First-principles data

Calculations on Cu6B12O25 [C2, #5] with r²SCAN+U yield a shear modulus of 115 GPa and a Young's modulus of 287 GPa.
When VN (Fm-3m) is measured, the shear modulus is 159 GPa (isotropic average). When VN (NaCl type, Fm-3m) is measured, the Young's modulus is 357 GPa. Calculations on VN [P-62m, #189] with r²SCAN yield a shear modulus of 177.9 GPa and a Young's modulus of 447 GPa.
Calculations on Ti9Mo3Al4 [Pm-3m, #221] with r²SCAN yield a shear modulus of 58.9 GPa and a Young's modulus of 156 GPa.
With r²SCAN+rVV10, we obtain for Sb2B3N3TeI [R32, #155] a shear modulus of 29 GPa and a Young's modulus of 73 GPa.
With r²SCAN, we obtain for Cr4CoAlB4 [Pmm2] a shear modulus of 194 GPa and a Young's modulus of 462 GPa.
Calculations on NaScTe2 [P-3m1, #164] with r²SCAN+rVV10 yield a shear modulus of 24 GPa and a Young's modulus of 59 GPa.
Experiment gives LiF (Fm-3m) a shear modulus of 49 GPa and a Young's modulus of 91 GPa. With r²SCAN+rVV10, we obtain for B1 LiF a shear modulus of 60 GPa and a Young's modulus of 145 GPa.
Experiment gives TiNi (austenite, Pm-3m) a Young's modulus of 83 GPa (approximate). Experiment gives TiNi (phase not stated) a shear modulus of 27 GPa (parent (austenite) phase). With r²SCAN, we obtain for TiNi [Cc, #9] a shear modulus of 38.8 GPa and a Young's modulus of 107 GPa.
Calculations on Ni3Mo8N12 [C2/m] with r²SCAN yield a shear modulus of 121 GPa and a Young's modulus of 316 GPa.
Calculations on SrSiO3 [Pm-3m] with r²SCAN yield a shear modulus of 164 GPa and a Young's modulus of 397 GPa.
Calculations on Cd2VSbO6 [P21/c] with r²SCAN+U yield a shear modulus of 71 GPa and a Young's modulus of 190 GPa.
With r²SCAN+U, we obtain for orthorhombic BiCrO3 a shear modulus of 88 GPa and a Young's modulus of 228 GPa.
With r²SCAN+U, we obtain for Lu2CuFeO5 [P31m, #157] a shear modulus of 47 GPa and a Young's modulus of 129 GPa.
Calculations on BiFe10O16 [C2/m, #12] with r²SCAN+U yield a shear modulus of 71 GPa and a Young's modulus of 182 GPa.
Measurements on ZnFe2O4 (Fd-3m) find a shear modulus of 62.5 GPa (single crystal, Hill average of ultrasonic elastic constants of Watanabe et al.). Calculations on spinel ZnFe2O4 [Fd-3m, #227] with r²SCAN+U yield a shear modulus of 75 GPa and a Young's modulus of 199 GPa.
With r²SCAN+U+rVV10, we obtain for 3R-CuCrO2 a shear modulus of 56 GPa and a Young's modulus of 153 GPa.